InPb4Te5 [I4/mmm, #139], uniaxial strain ε = -1% along [100] by r²SCAN -> lattice constant c 32.52 Å, density 7.735 g/cm³, mean distance to the nearest neighbour 3.220 Å, shortest distance from Pb to its first shell of neighbours 3.232 Å, longest distance from Pb to its first shell of neighbours 3.282 Å, mean transverse strain 0.314 %
ClINi [R3m, #160], under 4 GPa pressure by PET-OMat-S+D3(BJ) (machine-learned potential) -> lowest optical phonon at the zone centre (negative if imaginary) 125.6 cm⁻¹
HgNa2O2 [I4/mmm, #139], (001) in-plane biaxial strain of +2.4%, no out-of-plane cell relaxation by WC (remark: doubtful) -> hole mass (harmonic mean over directions) 2.070 m_e
P2W [Cmc21, #36] by GGA-PBE -> volume 14.9 Å³ per atom; vs expt.: volume 14.64 Å³/atom (diffraction)
TaW [Cmmm, #65], +3% strain along [100], no Poisson relaxation by PET-OMAD-S (machine-learned potential) (remark: without LO-TO splitting) -> highest zone-center phonon 183 cm⁻¹
HfMo3N6Ti2 [P3m1, #156] by GGA-PBEsol -> theoretical band gap 0.00 eV
GeO8Si3 [C2/m, #12], -1% (010) biaxial strain by rigid-ion Morse (force field) -> volume 8.5 Å³ per atom
NbTe4 [P4/mcc, #124] by GGA-PBE -> volume 31.1 Å³ per atom; vs expt.: volume 27.67 Å³/atom (diffraction)
N3Ti2Zr [Immm, #71], -2% (001) biaxial strain by r2SCAN+rVV10 -> theoretical band gap 0.00 eV
Pb3S2Se [Immm, #71] by GGA-PBEsol -> formation energy -0.54 eV per atom
NbO6SbSr2 [Pmm2, #25] by SevenNet-0 (machine-learned potential) -> formation energy -2.39 eV per atom
NiPd [P4/nmm, #129] by PET-OMat-S (machine-learned potential) (remark: without LO-TO splitting) -> highest zone-center phonon 255 cm⁻¹
CoMo2NiSi2 [R-3m, #166], uniaxial strain ε = -1.5% along [11-20] by optB88-vdW -> density of states within about 0.2 eV of the Fermi level 0.668 states/eV per atom
MoSe4Te4W3 [Pmm2, #25] by optB88-vdW -> theoretical smallest direct gap 0.875 eV
W2NbCN2 [Pm] by r²SCAN -> density of states within about 0.2 eV of the Fermi level 0.318 states/eV per atom
SiO2 [C2/c] by GGA-PBE -> static dielectric constant 4.0; vs expt.: SiO2 (amorphous, quartz glass): static permittivity 3.8
tetragonal O2Zr, uniaxial strain ε = +0.75% along [110] by rigid-ion Morse (force field) (remark: doubtful) -> energy relative to the unstrained cell 1.213 meV/atom, uniaxial stress, positive in tension 4.701 GPa
O8TaTi3 [Cmmm, #65] by GGA-PBE (remark: doubtful: the smearing may have much effect on the result) -> magnetic moment 0.07 μB per atom
Al2AsSb [R3m, #160], (11-20) in-plane biaxial strain of +2%, no out-of-plane cell relaxation by DFT-LDA -> energy relative to the unstrained cell 9.578 meV/atom, mean in-plane stress, positive in tension 2.869 GPa
GeO4Zr [P21, #4] by DFT-LDA (remark: doubtful) -> hole mass (harmonic mean over directions) 3.342 m_e
AgIr8La3 [R3m, #160], +1.5% (0001) biaxial strain by GGA-PBE -> theoretical band gap 0.00 eV
Al2CuPtRu2 [P4/mmm, #123] by r²SCAN -> volume 13.4 Å³ per atom
BiHf2KSe6 [P4/mmm, #123] by MACE-MPA-0 (machine-learned potential) -> volume 28.1 Å³ per atom
BaGe3O9Sn [P-6c2, #188], +3.6% (10-10) biaxial strain by GGA-PBEsol -> hole mass (harmonic mean over directions) 2.857 m_e, energy relative to the unstrained cell 19.27 meV/atom, mean in-plane stress, positive in tension 5.704 GPa
AgGaO4Zn2 [P2/m, #10] by GGA-PBEsol -> shortest distance from O to its first shell of neighbours 1.981 Å, longest distance from O to its first shell of neighbours 2.271 Å
FeSe, sheet by GGA-PBE (remark: doubtful) -> lowest optical phonon at the zone centre (negative if imaginary) 145.3 cm⁻¹
HLiO [P4/nmm, #129], +2% (001) biaxial strain by GW (G0W0 from PBE) -> theoretical smallest direct gap 7.452 eV
Ge5Sn [P-62m, #189] by GGA-PBE -> volume 25.8 Å³ per atom
CuAg [Pm-3m] by PET-OMat-S (machine-learned potential) -> elastic constant C11 109.7 GPa, elastic constant C12 112.5 GPa, elastic constant C44 63.17 GPa
BiNaO6Zr2 [R3, #146] by r2SCAN+rVV10 (remark: doubtful: it includes the strain energy of another functional's geometry) -> formation energy -2.92 eV per atom
Cl2Cr2OS [Pmm2, #25], constrained to the Cr2OSBr2 lattice by r2SCAN+rVV10 -> largest spin moment on one atom 3.092 μB
CdNiS2 [R3m, #160] by PET-OMat-S (machine-learned potential) -> bulk modulus 66 GPa